With AM05, we obtain for Cu₃Ga₂YO₆ (space group C2/m) (remark: doubtful: it includes the strain energy of another functional's geometry) a formation energy of -1.6 eV per atom.

With DFT-HSE06, we obtain for NaSe (space group Immm) a theoretical band gap of 0.0 eV.

With DFT-r2SCAN, we obtain for Zn₂SiO₄ (space group I4̄2m) (at 3 GPa) a lattice constant a of 4.698 Å, a lattice constant c of 7.628 Å, a density of 4.396 g/cm³, a mean distance to the nearest neighbour of 1.722 Å, a shortest distance from Si to its first shell of neighbours of 1.628 Å and a longest distance from Si to its first shell of neighbours of 1.628 Å. In the lab, Zn2SiO4 (willemite, R-3) at ambient pressure shows a density of 4 g/cm³ (specific gravity of mineral).

Calculations on MgBi4O8 (space group P-1) with OFR2 yield a hole mass (harmonic mean over directions) of 1.231 m_e.

Calculations on Ti₃SrBa₂O₉ (space group P3m1) with DFT-PBEsol yield a formation energy of -3.2 eV per atom.

Calculations on Li₄Cs₂PSb (space group Pmm2) with DFT-r2SCAN (remark: without LO-TO splitting) yield a highest zone-center phonon of 455 cm⁻¹.

Calculations on Ru5Ni (space group P-6m2) with AM05 yield a volume of 13 Å³ per atom.

With DFT-r2SCAN, we obtain for Bi₂Au₃NaKCs (space group R3m) a formation energy of -0.4 eV per atom.

Calculations on PbMgGeO₄ (space group Pmc2₁) (lattice parameters set to CdPbGeO₄ values) with DFT-PBEsol yield a density of states within about 0.4 eV of the Fermi level of 0.121 states/eV per atom.

Calculations on Zr₂CN (space group Pmma) with DFT-r2SCAN yield an electron-phonon coupling constant λ of 0.985 and an electrons' mean free path at 300 K of 3.426 nm.

With DFT-HSE06, we obtain for InLa₃Ag₂ (space group P4/mmm) a theoretical band gap of 0.0 eV.

Calculations on Li2AlGaI8 (space group C2) with DFT-PBEsol (remark: doubtful: it relaxed to a cell whose proportions differ from the given one's by over 8%) yield a bulk modulus of 6 GPa.

With HISS, we obtain for AlRu₄Nb₃ (space group I4/mmm) a density of states within about 0.2 eV of the Fermi level of 0.352 states/eV per atom.

With DFT-HSE06, we obtain for In₂ScN₃ (space group P3̄m1) ((0001) plane strained biaxially by -1.5%, remaining dimensions unchanged) a theoretical smallest direct gap of 2.388 eV.

Calculations on ZnGa2Se2S2 (space group C2) with PET-OMat-S+D3(BJ) (machine-learned potential) yield a bulk modulus of 48 GPa.

Calculations on Y₂CaF₈ (space group C2/m) with DFT-PBEsol yield a static dielectric constant of 8.

Calculations on SnAu₄Sb (space group P4/mmm) with DFT-PBEsol (remark: without LO-TO splitting) yield a highest zone-center phonon of 157 cm⁻¹.

Calculations on Al5AsSb4 (space group R3m) (+1.5% shear strain between [0001] and [11-20]) with DFT-PBEsol yield an energy relative to the unstrained cell of 0.525 meV/atom and a shear stress of 0.402 GPa.

Calculations on TiZrGe₂O₈ (space group Immm) with DFT-PBEsol (remark: doubtful: two programs disagree under PBEsol) yield a static dielectric constant of 42.

Calculations on Ru3ZrSi2 (space group P-3m1) with WC yield a density of states within about 0.4 eV of the Fermi level of 0.213 states/eV per atom.

Calculations on InMg₂SbO₆ (space group R3) with DSH yield a theoretical smallest direct gap of 5.592 eV.

With DFT-HSE06, we obtain for beta-Ga₂O₃ ((010) biaxial strain, ε = +1.5%) a volume of 11 Å³ per atom. Experimentally, unstrained Ga2O3 (C2/m) has a volume of 10.44 Å³/atom (273 K, diffraction).

Calculations on ordered Sn₀.₁₂₅Si₀.₈₇₅ (space group I4̄2m) with HSE03 yield a theoretical band gap of 0.9 eV.

With DFT-PBEsol, we obtain for BiPbAu (space group P3m1) a density of 12.15 g/cm³, a mean distance to the nearest neighbour of 2.844 Å, a lattice constant a of 4.365 Å, a lattice constant c of 5.076 Å and a mean distance from the Pb site to its 3 nearest neighbours of 2.888 Å.

Calculations on ordered Ba₀.₅Sr₀.₅ (space group Fd3̄m) with r2SCAN+SOC yield a volume of 60 Å³ per atom.

Calculations on SnGaZn₄Y₆ (space group C2/m) with DFT-HSE06 yield a volume of 24 Å³ per atom.

With DFT-PBEsol, we obtain for SnTi₂Sr₂O₈ (space group C2/m) a mean electronic relative permittivity of 4.328 and a long-wavelength refractive index (mean over directions) of 2.080.

With DFT-r2SCAN, we obtain for Si3C (space group Imm2) a volume of 15 Å³ per atom.

With DFT (LDA), we obtain for CuMgSi (space group P4/nmm) a lowest optical phonon at the zone centre (negative if imaginary) of 133.4 cm⁻¹.

Calculations on Au₂CaSiSTe₃ (space group Cm) with DFT-HSE06 yield a formation energy of -0.5 eV per atom.

Calculations on ScCsSe₂ (space group R3̄m) with SevenNet-l3i5 (machine-learned potential) yield an elastic constant C44 of 18.92 GPa, a Poisson's ratio (Hill average) of 0.276, a longitudinal speed of sound in a polycrystal of 3.662 km/s, a transverse speed of sound in a polycrystal of 2.037 km/s and an elastic Debye temperature of 218.0 K.

With PET-OMAD-S (machine-learned potential), we obtain for InGa2P2Sb (space group Imm2) (remark: without LO-TO splitting) a highest zone-center phonon of 328 cm⁻¹.